Within HSE06, trigonal ZnBaOTe (P3m1) is found to have a calculated least direct gap of 2.84 eV and a density of 5.56 g/cm³.

Within HSE06, monoclinic LaAs2 (P2_1/c) is found to have a calculated least direct gap of 1.21 eV.

Within HSE06, rhombohedral ordered Mg0.5Zn0.5O (R-3m) is found to have a calculated least direct gap of 4.83 eV, a density of 5.31 g/cm³ and an energy above competing phases of 64 meV/atom. In experiments on Mg0.5Zn0.5O (alloy, P63mc), the band gap is 4.5 eV (film).

AcPTe (P21/m) was studied in HSE06, where its calculated least direct gap equals 1.09 eV, its density equals 6.92 g/cm³ and its energy above competing phases equals 51 meV/atom.

orthorhombic SrCsCl3 (Pnma) was studied in HSE06, where its calculated least direct gap equals 6.70 eV.

rhombohedral HfZnF6 (R-3) was studied in HSE06, where its calculated least direct gap equals 9.17 eV.

Within HSE06, tetragonal PrLiO2 (P4/mmm) (remark: 4f levels left out) is found to have a calculated least direct gap of 2.24 eV.

Mn2ZrSi4O12 (P4/nbm) was studied in r²SCAN+U+rVV10, where its calculated least direct gap equals 2.94 eV.

LiTbS2 (R-3m) was studied in HSE06 (remark: 4f levels left out), where its calculated least direct gap equals 3.76 eV.

Within PBE, double perovskite NbYBa2O6 is found to have a calculated least direct gap of 3.03 eV. As measured, it has a band gap of 3.8 eV (powder, diffuse reflectance).

Within HSE06, monoclinic LiGeTaO5 (Cc) is found to have a calculated least direct gap of 5.05 eV.

Within HSE06, HgF2 (Fm-3m) is found to have a calculated least direct gap of 2.90 eV and a density of 9.19 g/cm³.

Ba2AcBiO6 (Fm-3m) was studied in HSE06, where its calculated least direct gap equals 4.06 eV.

Within r2SCAN, orthorhombic OsSbAs (Pmn2_1) is found to have a calculated least direct gap of 0.80 eV.

AgAsF6 (R-3m) was studied in HSE06, where its calculated least direct gap equals 5.34 eV.

Within HSE06, rhombohedral CaLiH3 (R-3c) is found to have a calculated least direct gap of 3.58 eV.

Within PBE, orthorhombic MgSrH4 (Cmc2_1) is found to have a calculated least direct gap of 3.29 eV.

trigonal PdAs2O6 (P-31m) was studied in r2SCAN, where its calculated least direct gap equals 1.71 eV.

Within HSE06, rhombohedral ordered Ba0.5Ca0.5Se (R-3m) is found to have a calculated least direct gap of 3.31 eV.

Within HSE06, Pb2LaF7 (P3m1) is found to have a calculated least direct gap of 5.98 eV, a density of 7.26 g/cm³ and an energy above competing phases of 50 meV/atom.

Within HSE06, NaLuF4 (P3) is found to have a calculated least direct gap of 9.62 eV, a density of 6.41 g/cm³ and an energy above competing phases of -29 meV/atom.

Within PBE, orthorhombic GaBe2CuS4 (Pmn2_1) is found to have a calculated least direct gap of 2.12 eV.

Within r²SCAN+U, trigonal Fe2Ba3O7 (P3m1) is found to have a calculated least direct gap of 1.31 eV.

tetragonal AlCu2BS4 (I-4) was studied in HSE06, where its calculated least direct gap equals 2.98 eV.